Computed values

W3GeSi5 (space group Fmm2), neutral Ge on the W site (next to 3 Ge and 7 Si), relative to the pure elements, supercell of 27 atoms by vdW-DF2 (remark: doubtful: it includes the strain energy of another functional's geometry) → formation enthalpy 5.0 eV
Cr2Mn (space group P-3m1) by vdW-DF3-opt1 → density of states N(E) averaged over approximately E_F ± 0.2 eV 1.404 states/eV per atom, average Fermi velocity 3.175 10⁵ m/s
Al3B2P4As (space group Cm) by HSE06 → theoretical E_gap 1.2 eV
YCuS2 (space group Pnma), (1 0 0) face, 19.9 Å slab by PBEsol → electron affinity χ 3.9 eV
TiAl2 (space group P63/mmc), neutral vacant Ti site, 36 atoms per supercell by HSEsol → density of states N(E) averaged over approximately E_F ± 0.4 eV 0.337 states/eV per atom
In15RuSb16 (space group I-43m) by r2SCAN → theoretical gap between the highest occupied and lowest unoccupied levels 0.000 eV
WHfTiS6 (space group P312) by r2SCAN (remark: doubtful: it includes the strain energy of another functional's geometry) → ΔE_mix vs. P-31m WTi2S6 and P-31m WHf2S6 -0.334 meV per atom
Na3VBr6 (space group C2), (100) surface, 10.1 Å film by r2SCAN → largest local magnetic moment (spin contribution) 2.017 Bohr magnetons
TiNi7 (space group P-6m2), neutral He at an interstitial site, 24 atoms per supercell by r2SCAN → density of states N(E) averaged over approximately E_F ± 0.4 eV 1.082 states/eV per atom, spin polarization ratio near the Fermi energy -46.32 %, total magnetization of the cell 5.047 Bohr magnetons, largest local magnetic moment (spin contribution) 0.543 Bohr magnetons
MoPd5 (space group Cmmm), neutral Mo vacancy, 36-atom cell by PBEsol → density of states N(E) averaged over approximately E_F ± 0.4 eV 0.987 states/eV per atom
CuSnS3 (space group P21/m) by r²SCAN+rVV10 (remark: doubtful: it includes the strain energy of another functional's geometry) → formation energy per atom -0.3 eV per atom
ordered Hf0.5Ti0.5Br3 (space group P-31m) by r²SCAN+D3(BJ) (remark: doubtful: the run may have ended in a false, metastable or unconverged electronic or spin state) → density of states N(E) averaged over approximately E_F ± 0.4 eV 0.414 states/eV per atom, spin polarization ratio near the Fermi energy 68.28 %, largest local magnetic moment (spin contribution) 0.831 Bohr magnetons
La4InTe3 (space group I4/mmm), (1 0 0) face, 9.6 Å slab by r2SCAN → surface formation energy 0.5 J/m²
InGa2Te3 (space group Cm) by rVV10 (remark: without LO-TO splitting) → ω_max(Γ) 248 cm⁻¹
Sc5Te8 (space group C2/m), P substituting for Te (site 2 of 3), 1 in 16 by OFR2 → density of states N(E) averaged over approximately E_F ± 0.4 eV 0.385 states/eV per atom
Cs2AlH3F2 (space group Amm2) by r2SCAN → formation energy per atom -1.6 eV per atom
ordered PtTe0.875Se0.125 (space group R3m) by SG4 → density of states N(E) averaged over approximately E_F ± 0.4 eV 0.459 states/eV per atom
Cd2ZnS2Te (space group Imm2) by PBEsol → formation energy per atom -0.5 eV per atom
rutile (TiO2), (1 1 0) face, 9.8 Å slab by HSE06 → electron affinity χ 5.5 eV [experimental value: TiO2 (rutile, P42/mnm): electron affinity 4 eV (single crystal, vacuum-reduced n-type, derived using Au work function 4.9 eV, Au Schottky barrier height)]
Ti8Nb2CrSb5 (space group C2), Sn dopant on a Sb site (next to 2 Nb and 8 Ti), substituted fraction x = 1/10 by r2SCAN → unit-cell edge length a 11.75 Å, unit cell dimension b 10.48 Å, cell length c 5.303 Å, mean dopant–neighbour distance over the 10 closest atoms 2.916 Å, change in cell volume per atom 0.102 %
Ta2Ni3 (space group P4/nmm), (1 0 0) face, 6.3 Å slab by r2SCAN → work function Φ 4.2 eV
ordered Ba0.25Sr0.75S (space group Cmmm), Te dopant on a S site (next to 1 Ba and 5 Sr), substituted fraction x = 1/16 by vdW-DF2 → theoretical largest energy gap near the Fermi level 2.243 eV, theoretical gap between the highest occupied and lowest unoccupied levels 2.243 eV
Y3Te2S2 (space group C2/m), (0 0 1) face, 7.2 Å slab by r2SCAN → mean nearest-neighbour distance 2.800 Å, z_max − z_min of the slab's atomic positions 5.609 Å, minimum distance between any two atoms 2.703 Å
ordered W0.5Mo0.5S2 (space group Pc), 2D slab, layer count 1 by GW (G0W0@PBEsol) → theoretical minimum direct energy gap 2.772 eV [experimental value: bulk W0.5Mo0.5S2 (alloy, P63/mmc): smallest direct gap 1.92 eV (80 K, reflectance)]
FeAl6Ge2 (space group P31m) by HSE06 (remark: doubtful) → density of states N(E) averaged over approximately E_F ± 0.4 eV 0.209 states/eV per atom
Mg2TiSiN4 (space group Pmn21), O dopant on a N site (site 1 of 3), substituted fraction x = 1/16 by HSE06 → theoretical largest energy gap near the Fermi level 2.229 eV, theoretical gap between the highest occupied and lowest unoccupied levels 1.770 eV, total magnetization of the cell 1 Bohr magnetons, largest local magnetic moment (spin contribution) 0.699 Bohr magnetons
SnS (space group I4/m), (1 0 0) face, 16.6 Å slab by WC → electron affinity χ 3.9 eV [experimental value: SnS (orthorhombic (GeS-type, Pnma)): electron affinity 3.78 eV ((100) face, photoemission plus optical absorption)]
TaW2Mo (space group Imm2), (0 1 0) face, 4.5 Å slab by r2SCAN → mean nearest-neighbour distance 2.641 Å, z_max − z_min of the slab's atomic positions 2.413 Å, minimum distance between any two atoms 2.584 Å
Rb2YScS4, (11-20)-cut slab, thickness of about 8 Å, with substitution of the outermost Rb by Cs by LDA → ionisation energy 4.6 eV
Zr2PdSi2 (space group Immm) by r2SCAN → cell volume per atom 17 Å³ per atom
MnFeB2 (space group Amm2) by PET-OMat-S (machine-learned potential) → formation energy per atom -0.4 eV per atom
Nb4MoCN4 (space group P3m1), neutral C vacancy, 40-atom cell, from the pure elements by PBEsol → formation enthalpy 2.9 eV